{"formula": "ordered AlP0.25As0.75", "sg": "Amm2", "xc": "LDA", "remark": "without LO-TO splitting", "highest phonon wavenumber at q = 0 (without LO–TO splitting) [1/cm]": 408}
{"formula": "BaSc2ZrO6", "sg": "R32", "xc": "rigid-ion Morse (force field)", "remark": "without LO-TO splitting", "highest phonon wavenumber at q = 0 (without LO–TO splitting) [1/cm]": 850}
{"formula": "ZrWTe8", "sg": "P422", "xc": "MACE-MPA-0 (machine-learned potential)", "remark": "without LO-TO splitting", "highest phonon wavenumber at q = 0 (without LO–TO splitting) [1/cm]": 176}
{"formula": "B2PN", "case": "isolated sheet, -1.5% biaxial strain in its plane", "xc": "GFN1-xTB (tight binding)", "remark": "without LO-TO splitting", "highest phonon wavenumber at q = 0 (without LO–TO splitting) [1/cm]": 1258}
{"formula": "HfMo2N3", "sg": "P6_3/mmc", "xc": "SevenNet-l3i5 (machine-learned potential)", "remark": "without LO-TO splitting", "highest phonon wavenumber at q = 0 (without LO–TO splitting) [1/cm]": 597}
{"formula": "orthorhombic SiSe2", "case": "+1.5% biaxial strain in the (100) plane", "xc": "PET-OMat-S+D3(BJ) (machine-learned potential)", "remark": "without LO-TO splitting", "highest phonon wavenumber at q = 0 (without LO–TO splitting) [1/cm]": 483, "lab value": "unstrained SiSe2 (bulk chain structure of edge-sharing tetrahedra, Ibam): highest zone-centre phonon 515 cm⁻¹ (Raman)"}
{"formula": "GaInAsBi", "sg": "P3m1", "case": "on the lattice of GaInAsSb", "xc": "LDA", "remark": "without LO-TO splitting", "highest phonon wavenumber at q = 0 (without LO–TO splitting) [1/cm]": 256}
{"formula": "CuPt-ordered Ga0.5Al0.5As", "sg": "R3m", "case": "at 0.5 GPa", "xc": "GFN1-xTB (tight binding)", "remark": "without LO-TO splitting", "highest phonon wavenumber at q = 0 (without LO–TO splitting) [1/cm]": 327}
{"formula": "Cu2AuSn", "sg": "Fm-3m", "xc": "SevenNet-l3i5 (machine-learned potential)", "remark": "without LO-TO splitting", "highest phonon wavenumber at q = 0 (without LO–TO splitting) [1/cm]": 135}
{"formula": "BAlSb2", "sg": "P-4m2", "case": "+2.4% uniaxial strain along [110]", "xc": "MACE-MPA-0 (machine-learned potential)", "remark": "without LO-TO splitting", "highest phonon wavenumber at q = 0 (without LO–TO splitting) [1/cm]": 403}
{"formula": "ZrO2", "sg": "P3121", "xc": "PBEsol", "remark": "without LO-TO splitting", "highest phonon wavenumber at q = 0 (without LO–TO splitting) [1/cm]": 922, "lab value": "ZrO2 (monoclinic, P21/c): highest zone-centre phonon 757 cm⁻¹ (highest Raman-active mode, Raman spectroscopy)"}
{"formula": "LiPZr2O6", "sg": "P4/mmm", "xc": "PBE", "remark": "without LO-TO splitting", "highest phonon wavenumber at q = 0 (without LO–TO splitting) [1/cm]": 793}
{"formula": "B2 CoAl", "sg": "Pm-3m", "xc": "r2SCAN", "remark": "without LO-TO splitting", "highest phonon wavenumber at q = 0 (without LO–TO splitting) [1/cm]": 348}
{"formula": "Na2Li2OSe", "sg": "R3m", "xc": "PBEsol", "remark": "without LO-TO splitting", "highest phonon wavenumber at q = 0 (without LO–TO splitting) [1/cm]": 442}
{"formula": "Pd2Si", "sg": "Fm-3m", "case": "+1.5% biaxial strain in the (001) plane, other dimensions held", "xc": "PBE", "remark": "without LO-TO splitting", "highest phonon wavenumber at q = 0 (without LO–TO splitting) [1/cm]": 287}
{"formula": "AsAlO3", "sg": "R3m", "xc": "SevenNet-l3i5+D3(BJ) (machine-learned potential)", "remark": "without LO-TO splitting", "highest phonon wavenumber at q = 0 (without LO–TO splitting) [1/cm]": 761}
{"formula": "MnSe", "sg": "P6_3/mmc", "case": "+1.5% biaxial strain in the (10-10) plane", "xc": "PBE", "remark": "without LO-TO splitting", "highest phonon wavenumber at q = 0 (without LO–TO splitting) [1/cm]": 189}
{"formula": "B2 ZrOs", "xc": "PBEsol", "remark": "without LO-TO splitting", "highest phonon wavenumber at q = 0 (without LO–TO splitting) [1/cm]": 186}
{"formula": "YSeH", "sg": "P-6m2", "case": "+2.4% uniaxial strain along [11-20], other dimensions held", "xc": "PET-OMAD-S+D3(BJ) (machine-learned potential)", "remark": "without LO-TO splitting", "highest phonon wavenumber at q = 0 (without LO–TO splitting) [1/cm]": 1116}
{"formula": "CrVCN", "sg": "P4/mmm", "xc": "MACE-MPA-0 (machine-learned potential)", "remark": "without LO-TO splitting", "highest phonon wavenumber at q = 0 (without LO–TO splitting) [1/cm]": 430}
{"formula": "ScTaO4", "sg": "P-4m2", "xc": "LDA", "remark": "without LO-TO splitting", "highest phonon wavenumber at q = 0 (without LO–TO splitting) [1/cm]": 697}
{"formula": "AgAlTe2", "sg": "R-3m", "xc": "SevenNet-l3i5 (machine-learned potential)", "remark": "without LO-TO splitting", "highest phonon wavenumber at q = 0 (without LO–TO splitting) [1/cm]": 230}
{"formula": "ordered Mg0.5Zn0.5O", "sg": "P3m1", "case": "+1% biaxial strain in the (0001) plane", "xc": "PBEsol", "remark": "without LO-TO splitting", "highest phonon wavenumber at q = 0 (without LO–TO splitting) [1/cm]": 526}
{"formula": "LiLaO2", "sg": "R-3m", "xc": "PBEsol", "remark": "without LO-TO splitting", "highest phonon wavenumber at q = 0 (without LO–TO splitting) [1/cm]": 425}